Computed values

## C10H12N2O8S2 [P-1], at 0.5 GPa
r2SCAN+D3(BJ) results
mean atomic volume: 10 Å³/atom
experiment: C10H12N2O8S2 (P-1) at ambient pressure: volume 10.53 Å³/atom (diffraction)

## C49 ZrSi₂, +1.5% [100] uniaxial strain
MVS results
reflectance (589 nm): 52.12 %
refractive index at 589 nm: 4.054
k (589 nm): 2.886
refractive index at 193 nm: 1.919
k (193 nm): 2.782
experiment: unstrained ZrSi2 (Cmcm): refractive index 3.544

## In₂B₄PSb₅ [P3m1, no. 156]
DFT-PBEsol results
reflectance (589 nm): 38.44 %
refractive index at 589 nm: 2.600
k (589 nm): 1.983
refractive index at 193 nm: 1.076
k (193 nm): 2.427

## post-perovskite Fe₂O₃ [Cmcm, no. 63], -1.6% (001) biaxial strain
DFT-PBEsol results
remark: doubtful
energy relative to the unstrained structure: 6.310 meV/atom
⟨σ_∥⟩ (tension positive): -7.475 GPa

## TaNbO4 [Pmn21]
DFT (r2SCAN) results
mean atomic volume: 12 Å³/atom

## InSe, sheet, -0.8% uniaxial strain along a shortest lattice vector
DFT (r2SCAN) results
VBM depth below vacuum: 6.2 eV

## CoPd₅ [R32, no. 155], -3% equibiaxial strain in (0001), other strain components zero
TASK results
average DOS within approximately ±0.2 eV of the Fermi level: 0.906 states/eV per atom
degree of spin polarisation around E_F: -70.94 %
maximum spin magnetic moment on a single atom: 2.353 Bohr magnetons

## Ru₂Rh₄Ni₅ [P1̄, no. 2]
hybrid DFT (HSE06) results
ΔE_f: 0.2 eV atom⁻¹